First-principles data

DD-r²SCANH with spin-orbit coupling gives wolframite-type ScNbO4 (P2/c) a calculated bandgap energy of 5.78 eV. Experiment gives it a band gap of 4.8 eV (monoclinic wolframite-type, powder, UV-vis diffuse reflectance).
HSE06 predicts that CaCuN (P4/mmm, no. 123) has a calculated bandgap energy of 0.44 eV.
r²SCAN+rVV10 gives La2CdSi2 (P4/mbm) a calculated bandgap energy of 0.00 eV.
r²SCAN+rVV10 gives B1 baria a calculated bandgap energy of 2.27 eV. As measured, it has a band gap of 3.98 eV (NaCl structure, 2 K, direct, at X).